[DFT-LDA] orthorhombic Ca2SnTe3 [Immm]: cell volume per atom = 30.4 Å³ per atom
[HISS] monoclinic ordered SrSiAs1.5P0.5 [C2]: theoretical band gap = 1.92 eV
[DFT (PBEsol)] rhombohedral Sc2AsSe [R-3m]: resistivity ρ at 300 K = 18.2 uOhm cm
[WC] trigonal ordered Zn0.5Hg0.5Se0.25Te0.75 [P3m1], -2.4% equibiaxial strain in (10-10): cell volume per atom = 29.1 Å³ per atom
[MGGAC] monoclinic caesium nitrite [Cm] (remark: doubtful): harmonic average of the effective mass of holes over crystal directions = 3.971 mₑ
[PET-OMat-S+D3(BJ) (machine-learned potential)] trigonal HfTi2SiC4 [P3m1]: cell volume per atom = 12.9 Å³ per atom
[r²SCAN+SOC] tetragonal Pb3MgSe4 [P4/mmm]: formation energy per atom = -0.73 eV/atom
[DFT (r2SCAN)] tetragonal calcium dichloride: cell volume per atom = 28.5 Å³ per atom [measured: CaCl2 (Pnnm): volume = 28.09 Å³/atom (diffraction)]